First-principles data

compound; symmetry; system; expt.; functional; remark; cell volume per atom [Å³ per atom]
HfSiC2; P3m1; +2% uniaxial strain along [0001]; -; AM05; -; 13
tetragonal bismuth oxide iodide; P4/nmm; -; volume 24.34 Å³/atom (295 K, diffraction); RPBE+D3; -; 26
SrMnPb2; I4/mmm; -; -; MACE-MPA-0 (machine-learned potential); not the ground state; 31
Ti6GaSn; P-6m2; -; -; PBE; -; 17